hexagonal NaPbSb in P63mc, hexagonal
functional: r2SCAN+rVV10
volume: 31.6 Å³/atom

monoclinic Sc3Ga5O12 in P21, monoclinic
functional: DFT-r2SCAN
volume: 11.2 Å³/atom

monoclinic K2SiTe3 in C2/m, monoclinic
functional: r2SCAN+rVV10
volume: 37.6 Å³/atom

tetragonal LaCoBN in P4/nmm, tetragonal
functional: r2SCAN+rVV10
volume: 12.7 Å³/atom

cubic Na2PbBi in Fm-3m, cubic
functional: r2SCAN+rVV10
volume: 27.3 Å³/atom

orthorhombic Hg4ScF5 in Cmmm, orthorhombic
functional: rev-vdW-DF2
volume: 19.4 Å³/atom

W3NiP2 in P21/m
functional: DFT-r2SCAN
volume: 13.4 Å³/atom

L-antimony(III) oxide fluoride
functional: r2SCAN+D4
volume: 16.9 Å³/atom
lab value: volume = 16.62 Å³/atom (diffraction)

Ba2HgBr6 in P31m
functional: r2SCAN+rVV10
volume: 33.8 Å³/atom

rhombohedral Cs3Ag3As2 in R-3m, rhombohedral
functional: r2SCAN+rVV10
volume: 32.1 Å³/atom

orthorhombic TlGaAs2 in Pmc21, orthorhombic
functional: r2SCAN+rVV10
volume: 26.1 Å³/atom

cubic SrPtH3 in Pm-3m, cubic
functional: DFT-PBEsol
volume: 11.0 Å³/atom